Computed values

Calculations on W2TiHfSi4 (Pmm2) with r²SCAN yield a lattice constant a of 3.021 Å, a lattice constant b of 7.864 Å, a lattice constant c of 5.231 Å, a density of 9.439 g/cm³ and a mean distance to the nearest neighbour of 2.576 Å.

With SevenNet-0 (machine-learned potential), we obtain for MoWO6 (Pmm2) a lowest optical phonon at the zone centre (negative if imaginary) of -189.4 cm⁻¹.

With HSE06@PBE, we obtain for GeSi4C5 (P3m1) (-0.5% biaxial strain in the (0001) plane) a calculated smallest direct gap of 3.796 eV.

Calculations on K3Cl2I (P-6m2) with optB88-vdW yield a volume of 34.6 Å³/atom.

Calculations on NiAs-type MnSb with DFT-LDA (remark: not the ground state) yield a net magnetic moment of 0.00 μB/atom. As measured, it has a saturation moment per atom of 1.76 μB (extrapolated to 0 K).

Calculations on pyrite-type PtSb2 (Pa-3) with r²SCAN yield a volume of 22.9 Å³/atom. In experiments on PtSb2 (Pa-3), the volume is 22.28 Å³/atom (diffraction).

With DFT-LDA, we obtain for a sheet of ZrPI (+1% biaxial strain in its plane) (remark: doubtful) an electron affinity of 4.95 eV.

Calculations on bcc Rb (+3% uniaxial strain along [001]) with WC yield a density of states within about 0.2 eV of the Fermi level of 0.885 states/eV per atom and a mean Fermi velocity of 7.313 10⁵ m/s.

With optB88-vdW, we obtain for hexagonal TaB2 a volume of 9.2 Å³/atom. When it is measured, the volume is 8.93 Å³/atom (diffraction).

With optB88-vdW, we obtain for SnZn2GeO6 (R3) (+2.4% biaxial strain in the (0001) plane, other dimensions held) an energy relative to the unstrained cell of 16.30 meV/atom and a mean in-plane stress, positive in tension of 9.253 GPa.

With GGA-PBEsol, we obtain for AlGa2As3 (Imm2) (+1.6% uniaxial strain along [010], other dimensions held) (remark: without LO-TO splitting) a highest zone-center phonon frequency of 348 cm-1.

With vdW-DF-C09, we obtain for β-H2NiO2 (-0.75% biaxial strain in the (0001) plane) a volume of 7.1 Å³/atom. Experiment gives unstrained H2NiO2 (P-3m1) a volume of 7.80 Å³/atom (293 K, diffraction).

Calculations on Mn2LiNaS4 (Pm) with GGA-PBE (remark: doubtful) yield a largest spin moment on one atom of 3.427 μB.

With r²SCAN, we obtain for a nanosheet of WPI (+3% biaxial strain in its plane) (remark: doubtful) a work function of 3.38 eV.

With r2SCAN+D3(BJ)-ATM, we obtain for SnSrS2 (P21/c) a mean electron effective mass of 0.38 m_e.

Calculations on MoWSe4 (P-3m1) (at 6 GPa) with HSE06@PBE yield a calculated smallest direct gap of 2.058 eV. Experimentally, MoWSe4 (alloy, P63/mmc) at ambient pressure has a smallest direct gap of 1.56 eV (optical absorption at room temperature).